| Crystal | Symmetry | System | Method | Remark | Result | expt. |
|---|---|---|---|---|---|---|
| Mo3TaS5Te3 | No. 6 | +2.4% strain along [100], no Poisson relaxation | DFT (LDA) | - | DOS near E_F (about ±0.4 eV) 0.315 states/eV per atom | - |
| SbVSe4 | No. 187 | magnetic ordering: ferromagnetic | PBE+D3(BJ) | - | DOS near E_F (about ±0.4 eV) 0.508 states/eV per atom; spin polarization near the Fermi level -10.57 %; maximum atom-resolved spin moment 0.943 μ_B | - |
| Hf2TiCrN4 (hafnium titanium chromium nitride) | No. 10 | - | DFT-PBEsol | - | DOS near E_F (about ±0.4 eV) 0.426 states/eV per atom; maximum atom-resolved spin moment 1.852 μ_B | - |
| intermetallic CaMgCo2Al8 | No. 65 | biaxially strained by -1% in the (001) plane | DFT-PBE | - | DOS near E_F (about ±0.4 eV) 0.295 states/eV per atom; E_strained − E_unstrained 1.624 meV/atom; average of the two in-plane principal stresses (tension taken as positive) -1.434 GPa | - |
| CuAlCr4S8 (copper aluminum chromium sulfide) | No. 216 | biaxially strained by +1% in the (111) plane | DFT-PBE | doubtful | DOS near E_F (about ±0.4 eV) 0.080 states/eV per atom; spin polarization near the Fermi level 33.82 % | - |
| hexagonal Laves phase Fe2Ti | - | biaxially strained by -2% in the (11-20) plane | DFT-PBEsol | - | DOS near E_F (about ±0.4 eV) 1.281 states/eV per atom; spin polarization near the Fermi level -10.43 %; maximum atom-resolved spin moment 0.970 μ_B; average of the two in-plane principal stresses (tension taken as positive) -7.640 GPa | Fe2Ti (P63/mmc): ordered moment = 1.4 μB (for Fe, the largest, on the 6h site, at 4 K) |
| copper(II) oxide | No. 194 | at 2 gigapascals | DFT (LDA) | doubtful | DOS near E_F (about ±0.4 eV) 0.945 states/eV per atom | - |
| ordered Sn0.75Si0.25S2 | No. 47 | - | DFT-PBEsol | - | DOS near E_F (about ±0.4 eV) 0.182 states/eV per atom | - |
| MoVSn2Se8 | Pm | +1.6% biaxial strain in the (001) plane | LAK | - | DOS near E_F (about ±0.4 eV) 0.348 states/eV per atom | - |
| K4CrPtF12 (potassium chromium platinum fluoride) | No. 166 | biaxially strained by +0.5% in the (0001) plane | DFT (r2SCAN) | doubtful | DOS near E_F (about ±0.4 eV) 0.209 states/eV per atom; spin polarization near the Fermi level 89.80 % | - |
| Zr2HfSiS8 | No. 25 | - | DFT-PBE | - | DOS near E_F (about ±0.4 eV) 0.329 states/eV per atom | - |
| WTiSi4 | Cmme | - | DFT-PBE | - | DOS near E_F (about ±0.4 eV) 0.341 states/eV per atom | - |
| ordered Ta5Ge1.5Si1.5 | No. 42 | +2.4% uniaxial strain parallel to [100] | DFT (LDA) | - | DOS near E_F (about ±0.4 eV) 0.385 states/eV per atom | - |
| V2AlO4 (vanadium aluminum oxide) | No. 227 | under +6.75% shear between [110] and [001] | MS2 | - | DOS near E_F (about ±0.4 eV) 0.586 states/eV per atom | - |
| VSnS4 (vanadium tin sulfide) | No. 10 | biaxially strained by +1.5% in the (100) plane | DFT (LDA) | not the ground state | DOS near E_F (about ±0.4 eV) 0.568 states/eV per atom; maximum atom-resolved spin moment 0.575 μ_B | - |
| TaNb4VN6 (tantalum niobium vanadium nitride) | No. 123 | at 10 gigapascals | TPSS | - | DOS near E_F (about ±0.4 eV) 0.479 states/eV per atom; spin polarization near the Fermi level 7.50 %; maximum atom-resolved spin moment 1.029 μ_B | - |